Within r²SCAN, the (10-1) surface of Ti4N (C2/m) is found to have a work function of 4.20 eV.
Within the RPA on the volume (on r²SCAN's orbitals), FeCo4Al (P3m1) is found to have a volume by the RPA of 11.51 Å³ per atom.
Within r²SCAN+U, BaMgFe4O7 (Cc) is found to have a bulk modulus of 106 GPa.
The (001) facet of Cd3Mg2TeS4 (I-4m2) was studied in r²SCAN, where its surface energy equals 0.50 J/m².
Within r²SCAN, the (01-14) facet of AlRbP (P-3m1) is found to have a surface energy of 0.23 J/m².
Within HSE06, Sc2GeTe4 (C2/m) is found to have a computed least direct gap of 1.27 eV.
PbSb2O6-type SrSb2O6 (P-31m) was studied in r²SCANh, where its volume equals 14.4 Å³ per atom. Experiment gives SrSb2O6 (P-31m) a volume of 14.35 Å³/atom (294 K, diffraction).
Mn3Ca2O8 (C2/m) was studied in r²SCAN, where its volume equals 11.4 Å³ per atom. Experiment gives it a volume of 11.53 Å³/atom (diffraction).
ZnSr2N2 (I4/mmm) was studied in AFQMC on cohesion (with the RPA's size correction), where its cohesive energy by AFQMC equals 3.541 eV per atom and its share of the cohesive energy that comes from correlation equals 57 %.
SnP2Se6 (R3) was studied in r²SCAN+rVV10, where its density equals 4.64 g/cm³, its energy above competing phases equals -49 meV/atom and its cohesive energy equals 3.21 eV/atom.
Within r²SCAN, the (010) surface of TbAgGa2 (Pnma) is found to have a surface energy of 1.20 J/m².
MnGe (P63/mmc) was studied in r²SCAN, where its shear modulus equals 42 GPa and its Young's modulus equals 110 GPa.
Within the RPA on formation and cohesion (on r²SCAN's orbitals), Pt2Li2H5 (Imma) is found to have a cohesive energy by the RPA of 3.07 eV per atom and a formation energy by the RPA of -0.22 eV per atom.
Within r²SCAN, PbPr2H2 (I4/mmm) (no spin) is found to have a density of 8.09 g/cm³ and a states at Fermi level of 0.107 per eV per atom.
Within r²SCAN, SnCuDy (P6_3mc) is found to have a volume of 21.3 Å³ per atom.
Within the RPA on the bulk modulus (on r²SCAN's orbitals), In3Se (R-3m) is found to have a bulk modulus by the RPA of 39.3 GPa.
Ca2Co2Cl (P63/mmc) was studied in r²SCAN, where its shear modulus equals 24 GPa and its Young's modulus equals 63 GPa.
The (111) facet of awaruite (Ni3Fe) was studied in r²SCAN, where its work function equals 5.05 eV.
TiV2C2 (R-3m) was studied in r²SCAN, where its bulk modulus equals 237 GPa.
In2Rh3S2 (R-3m) was studied in r²SCAN, where its energy of formation equals -0.62 eV per atom.
The (112) surface of TiMn2B4 (Immm) was studied in r²SCAN, where its surface energy equals 2.70 J/m².
Within r²SCAN+rVV10, BeNaAs (P6_3/mmc) is found to have a volume of 18.4 Å³ per atom. In experiments on it, the volume is 18.85 Å³/atom (diffraction).
Ga2GeO5 (Pnnm) was studied in r²SCAN+rVV10, where its volume equals 12.2 Å³ per atom.
Within r²SCAN, Mn4LaSi2 (P4_2/mnm) is found to have a net moment of 0.00 μB per atom.
VTaP (Pnma) was studied in r²SCAN, where its energy of formation equals -0.91 eV per atom.
Within r²SCAN, the (112) surface of Mn3CuAl4 (Pmmm) is found to have a surface energy of 1.47 J/m².
Within r²SCAN, Ca4SrO5 (C2/m) is found to have a volume of 14.5 Å³ per atom.
The (015) facet of Pd4SrSi (Pnma) was studied in r²SCAN, where its work function equals 3.80 eV.
Within r²SCAN, Nb2Mn9Ge8 (Pnma) is found to have a volume of 14.6 Å³ per atom. Measurements on it find a volume of 14.49 Å³/atom (diffraction).
In5P3S3 (Pmm2) was studied in r²SCAN+rVV10, where its bulk modulus equals 43 GPa.
Within r²SCAN, SnZnTi6 (P-6m2) is found to have a density of 5.70 g/cm³, an energy above competing phases of 30 meV/atom, a cohesive energy of 4.31 eV/atom and a states at Fermi level of 0.44 per eV per atom.
Pt8La2B (Amm2) was studied in r²SCAN, where its density equals 15.55 g/cm³, its energy above competing phases equals -13 meV/atom, its cohesive energy equals 6.32 eV/atom and its states at Fermi level equals 0.31 per eV per atom.